Simulation summary

According to r²SCAN, CaY2Pd3 (P-1, #2) has a volume of 23.4 Å³/atom.

According to HSE06+D3, tetragonal bismuth(III) oxybromide (P4/nmm, #129) has a volume of 20.0 Å³/atom. In experiments on it, the volume is 20.64 Å³/atom (diffraction).